GeInSbSe<sub>4</sub> (I-4m2, tetragonal) by LDA -> theoretical density 6.135 g/cm³, nearest-neighbor distance averaged over all atoms 2.751 Å, lattice parameter a 5.572 Å, lattice constant c 10.90 Å, ⟨d⟩ from the In site to its 6 NNs 2.767 Å
2H-SiC (P63mc), started as wurtzite by LDA (remark: doubtful: it includes the strain energy of another functional's geometry) -> formation energy from the elements -0.29 eV per atom [measured: SiC (F-43m): formation enthalpy -73.1 kJ/mol (give or take 0.033, at 298 K)]
HfTiCN (P4/mmm), on the lattice of HfZrCN by MS2 -> DOS within ~0.2 eV of E<sub>F</sub> 0.308 states/eV per atom, mean carrier speed at the Fermi energy 6.565 10⁵ m/s
InGa2Al3As6 (P31m) by PET-MAD-S 1.6 (machine-learned potential) -> cell volume per atom 23.7 A^3/atom
BeZnSeTe (P3m1, trigonal), +3% biaxial strain in the (0001) plane by MACE-MPA-0 (machine-learned potential) -> elastic strain energy 14.93 meV/atom, average in-plane stress (σ<sub>xx</sub> + σ<sub>yy</sub>)/2 (tensile > 0) 3.321 GPa
alpha-bismuth(I) iodide by PBE+D3(BJ) -> cell volume per atom 39.1 A^3/atom [measured: volume 39.31 Å³/atom (diffraction)]
Li2AgSn (Fm-3m) by RPBE -> bulk modulus B 38 GPa
NbZrV<sub>2</sub>Si<sub>4</sub> (Pmm2, orthorhombic), at 8 GPa by WC -> DOS within ~0.2 eV of E<sub>F</sub> 0.678 states/eV per atom